DFT results

Crystal, Space group, Case, Theory, E_f [eV per atom], expt.
layered LiCoO₂, R3̄m, -, DFT (r2SCAN), -1.75, "formation enthalpy -678.1 kJ/mol, or -1.757 eV/atom (powder, 298 K, high-temperature oxide melt drop solution calorimetry)"
Pd₅Se₄, P2, -, DFT (r2SCAN), -0.26, -
VO₂F, P2₁/c, spin polarisation off, r2SCAN+U+rVV10, -2.44, -
Ti₄GaGe, Pmma, -, DFT (r2SCAN), -0.54, -
La₃YO₃(O₂)₃, P1̄, -, hybrid DFT (HSE06), -2.69, -
alpha-K₃NiO₂, -, -, DFT (r2SCAN), -1.17, -
Sc₂HfWReOs₃, R3m, -, DFT (r2SCAN), -0.42, -
Ru₃Ge, P4/mmm, -, DFT (r2SCAN), 0.04, -